Computed values

CaAg2Ga3 (P6/mmm), on the lattice of CaCu2Ga3 / BEEF-vdW / density of states within about 0.2 eV of the Fermi level 0.260 states/eV per atom
rhombohedral Si1 Sn9 (R3m), +1% (0001) biaxial strain / DFT (PBEsol) / density of states within about 0.2 eV of the Fermi level 0.077 states/eV per atom / energy relative to the unstrained cell 1.920 meV/atom / mean in-plane stress, positive in tension 0.910 GPa
tetragonal Co3 Fe1 Ga4 (P4/mmm) / HISS (remark: doubtful) / density of states within about 0.2 eV of the Fermi level 0.201 states/eV per atom / spin polarisation near the Fermi level -18.04 %
orthorhombic Au1 Sb2 Sn1 (Cmmm), P = 2 GPa / DFT (LDA) (remark: doubtful) / density of states within about 0.2 eV of the Fermi level 0.432 states/eV per atom
AgCu2Al (Ama2), on the lattice of AgCu2Sn / DFT (PBEsol) / density of states within about 0.2 eV of the Fermi level 0.357 states/eV per atom
L21 MnCo2Si, +4.5% (110) biaxial strain / WC / density of states within about 0.2 eV of the Fermi level 0.332 states/eV per atom / mean Fermi velocity 4.803 10⁵ m/s / spin polarisation near the Fermi level 97.02 % / largest spin moment on one atom 2.946 μB [experimental value: unstrained MnCo2Si (L21, Fm-3m): ordered moment = 3.6 μB (for Mn)]
TiNb6In (Pm-3) / DFT (PBEsol) / density of states within about 0.2 eV of the Fermi level 1.186 states/eV per atom / shear modulus (Hill average) 57.83 GPa / Young's modulus (Hill average) 155.7 GPa / elastic constant C11 260.8 GPa / elastic constant C12 123.0 GPa / elastic constant C44 51.43 GPa
trigonal La1 Y1 (P-3m1) / LDA (VWN) (remark: doubtful) / density of states within about 0.2 eV of the Fermi level 2.021 states/eV per atom / mean Fermi velocity 1.904 10⁵ m/s
Sr2RuGa (R3m) / hybrid DFT (HSE06) / density of states within about 0.2 eV of the Fermi level 0.601 states/eV per atom / mean Fermi velocity 4.994 10⁵ m/s
trigonal Mo1 V5 (P-3m1), +2.4% equibiaxial strain in (0001), other strain components zero / OFR2 / density of states within about 0.2 eV of the Fermi level 1.508 states/eV per atom / energy relative to the unstrained cell 19.64 meV/atom / mean in-plane stress, positive in tension 9.394 GPa
tetragonal Al1 Cu4 Sc1 Si1 Ti1 (P4/mmm) / DFT (PBEsol) / density of states within about 0.2 eV of the Fermi level 0.348 states/eV per atom / shear modulus (Hill average) 51.67 GPa / Young's modulus (Hill average) 138.1 GPa / elastic constant C11 232.0 GPa / elastic constant C12 67.45 GPa / elastic constant C13 125.5 GPa
MgCd2Bi2 (P-3m1) / DFT (PBEsol) / density of states within about 0.2 eV of the Fermi level 0.289 states/eV per atom / shear modulus (Hill average) 6.43 GPa / Young's modulus (Hill average) 18.37 GPa / elastic constant C11 52.87 GPa / elastic constant C12 48.23 GPa / elastic constant C13 29.39 GPa
Z phase (TaCrN) / r2SCAN+SOC / density of states within about 0.2 eV of the Fermi level 0.339 states/eV per atom
tetragonal Cd1 Cu1 La2 (P4/mmm) / DFT (LDA) / density of states within about 0.2 eV of the Fermi level 1.041 states/eV per atom / mean Fermi velocity 3.549 10⁵ m/s
trigonal S1 Se1 Te4 Zr3 (P3m1) / hybrid DFT (HSE06) / density of states within about 0.2 eV of the Fermi level 0.103 states/eV per atom
fcc Pd, -1.6% [111] uniaxial strain / DFT (PBEsol) / density of states within about 0.2 eV of the Fermi level 2.158 states/eV per atom / mean Fermi velocity 3.023 10⁵ m/s / Drude plasma energy (mean over directions) 7.579 eV / Drude plasma energy (in the basal plane) 7.402 eV / Drude plasma energy (along c) 7.923 eV / resistivity times mean free path, ρλ (mean over directions) 3.966 10⁻¹⁶ Ω m² [experimental value: unstrained Pd (Fm-3m): plasma energy = 5.5 eV, plasma energy = 6.5 eV (crystalline, Drude fit), plasma energy = 5.46 eV (Drude fit by eye to infrared optical constants)]